{"formula": "MgHgSe2", "sg": "P-4m2", "xc": "r²SCAN", "volume per atom [Å³ per atom]": 27.8}
{"formula": "Heusler VMn₂Al", "xc": "DFT-LDA", "remark": "doubtful", "volume per atom [Å³ per atom]": 11.4}
{"formula": "rutile ZnF2", "sg": "P42/mnm", "case": "-0.8% uniaxial strain along [100]", "xc": "GGA-PBEsol", "volume per atom [Å³ per atom]": 11.6, "observed": "unstrained ZnF2 (P42/mnm): volume = 11.56 Å³/atom (diffraction)"}
{"formula": "In4P3As", "sg": "Cm", "case": "+1% biaxial strain in the (001) plane", "xc": "GGA-PBEsol", "volume per atom [Å³ per atom]": 26.3}